Task: estimate the LDA result for ZrAg (R-3m).
Answer: density of states within about 0.2 eV of the Fermi energy 1.085 states/eV per atom and average vF 3.923 10⁵ m/s

Q: What does r2SCAN give for V2AlC MAX phase (+2% uniaxial deformation along [0001])?
A: The density of states within about 0.2 eV of the Fermi energy is 0.545 states/eV per atom, the strain energy is 4.346 meV per atom and the uniaxial stress (+ tensile, − compressive) is 5.836 GPa.

Task: estimate the PBEsol result for monoclinic As4 Ba1 Ca1 Mg4 (#10) (biaxially strained by -0.8% in the (001) plane).
Answer: strain energy 1.066 meV per atom and average in-plane stress (tensile positive) -0.848 GPa

Q: What does MACE-MPA-0 (machine-learned potential) give for L12 FePt3 (remark: not the ground state)?
A: The Voigt–Reuss–Hill shear modulus is 99.54 GPa, the Young's modulus (Voigt–Reuss–Hill average) is 263.3 GPa, the c11 is 346.9 GPa, the c12 is 198.1 GPa, the c44 is 121.0 GPa and the Poisson's ratio from the Hill-averaged bulk and shear moduli is 0.323.

Q: What does PBEsol give for monoclinic Hf1 O8 W2 Zr1 (#10)?
A: The mass density is 8.891 g/cm³, the nearest-neighbor distance averaged over all atoms is 2.002 Å, the unit-cell parameter a is 4.888 Å, the b lattice parameter is 2.969 Å, the lattice parameter c is 9.851 Å and the cell angle beta (conventional cell) is 90.86 degrees.

When SrSnO3 (Pnma) is measured, the volume is 13.13 Å³/atom (diffraction).
Q: What does PET-OMat-S (machine-learned potential) give for cubic SrSnO3 (#221)?
A: The cell volume per atom is 13.9 Å³ per atom.

Q: What does PBE give for TaNb2C3 (P-3m1) (+2.4% uniaxial strain along [0001])?
A: The cell volume per atom is 11.4 Å³ per atom.

Task: estimate the SevenNet-0 (machine-learned potential) result for tetragonal Ca2 O6 Ru1 Ti1 (#123).
Answer: formation energy from the elements -2.42 eV per atom